First-principles data

PBEsol run on rhombohedral Ba₂La₄SO₇ (space group R3m, rhombohedral) finished: atomic volume = 21 A^3/atom
PET-MAD-S 1.6 (machine-learned potential) run on orthorhombic scandium gallium aluminum nitride ScGa₂AlN₄ (space group Cmmm, orthorhombic) finished: atomic volume = 10 A^3/atom
r2SCAN run on rhombohedral strontium hexafluoroplumbate(IV) (space group R3̄, rhombohedral) finished: atomic volume = 20 A^3/atom; vs observed: SrPbF6 (P42/mmc): volume = 15.20 Å³/atom (diffraction)
PBEsol run on MgInGa4O8 (space group F-43m) finished: atomic volume = 11 A^3/atom
MS-PBEl run on Mg2Zn3O5 (space group Imm2) finished: atomic volume = 12 A^3/atom
r2SCAN run on cubic digold sulfide (space group Pn3̄m, cubic), 2 GPa finished: atomic volume = 24 A^3/atom; vs observed: Au2S (Pn-3m) at ambient pressure: volume = 21.09 Å³/atom (diffraction)
PBEsol run on CsTlPb2Cl6 (space group R3) finished: atomic volume = 34 A^3/atom
PET-OMat-S+D3(BJ) (machine-learned potential) run on HfZrN2O (space group I4mm) finished: atomic volume = 17 A^3/atom
MACE-MPA-0 (machine-learned potential) run on monoclinic tantalum vanadium nitride TaV₂N (space group C2/m, monoclinic) finished: atomic volume = 12 A^3/atom
PBEsol run on CsSiS3 (space group P-1) finished: atomic volume = 27 A^3/atom
MACE-MPA-0 (machine-learned potential) run on tetragonal Rb₂Li₂OBr₂ (space group I4/mmm, tetragonal) finished: atomic volume = 25 A^3/atom
LDA run on K2HgTe2 (space group I4/mmm) finished: atomic volume = 40 A^3/atom
r2SCAN run on orthorhombic MgHfNiPd intermetallic (space group Cmm2, orthorhombic) finished: atomic volume = 16 A^3/atom
r2SCAN+D3(BJ) run on hexagonal LuHAt₂ (space group P6₃/mmc, hexagonal) finished: atomic volume = 27 A^3/atom
PBEsol run on tetragonal strontium aluminum telluride SrAl₂Te₄ (space group I422, tetragonal), (001) plane strained biaxially by -2.25% finished: atomic volume = 31 A^3/atom
r2SCAN run on tetragonal ordered Hg₀.₅Zn₀.₅Te (space group P4̄m2, tetragonal), (001) plane strained biaxially by +1.5% finished: atomic volume = 32 A^3/atom
r2SCAN run on V2Ir3In (space group P4/mmm) finished: atomic volume = 15 A^3/atom
MACE-MPA-0 (machine-learned potential) run on orthorhombic Mg₃HgSSe₃ (space group Amm2, orthorhombic) finished: atomic volume = 27 A^3/atom
PBEsol run on ThCr2Si2-type SrRh₂As₂ finished: atomic volume = 19 A^3/atom
r2SCAN run on tetragonal Cs₂RuClBr₅ (space group I4mm, tetragonal) finished: atomic volume = 34 A^3/atom
PBEsol run on MnP-type PtGe (space group Pnma), +0.75% biaxial strain in the (100) plane finished: atomic volume = 16 A^3/atom; vs observed: unstrained PtGe (Pnma): volume = 16.14 Å³/atom (diffraction)
r2SCAN run on orthorhombic Ti₃In intermetallic (space group Pmmn, orthorhombic) finished: atomic volume = 18 A^3/atom
r2SCAN+D3(BJ)-ATM run on monoclinic ZrS₂Br₂ (space group C2/m, monoclinic) finished: atomic volume = 27 A^3/atom
PBEsol run on Rb3Cu2I5 (space group Immm) finished: atomic volume = 35 A^3/atom
MS2 run on tetragonal NbMo₂ intermetallic (space group P4/mmm, tetragonal) finished: atomic volume = 16 A^3/atom
mBEEF run on cubic barium oxide Ba₄O₃ (space group P4̄3m, cubic), (111) plane strained biaxially by +3.6% finished: atomic volume = 33 A^3/atom
MACE-MPA-0 (machine-learned potential) run on Hf2Ge (space group I4/mcm) finished: atomic volume = 19 A^3/atom
r2SCAN+SOC run on orthorhombic TaMoRuPt intermetallic (space group Ama2, orthorhombic) finished: atomic volume = 16 A^3/atom
optB86b-vdW run on orthorhombic magnesium nickel phosphide MgNi₂P₂ (space group Fmmm, orthorhombic) finished: atomic volume = 13 A^3/atom
HSE06 run on LuCuGa (space group P63/mmc) finished: atomic volume = 18 A^3/atom
CHGNet 0.3.0 (machine-learned potential) run on rhombohedral Cd₃HgSb₄As₄ (space group R3m, rhombohedral), (0001) plane strained biaxially by +4.5% (remark: doubtful: it relaxed to a cell whose proportions differ from the given one's by over 8%) finished: atomic volume = 29 A^3/atom
HSE06 run on Cd4Zn3S6Se (space group R3m) finished: atomic volume = 24 A^3/atom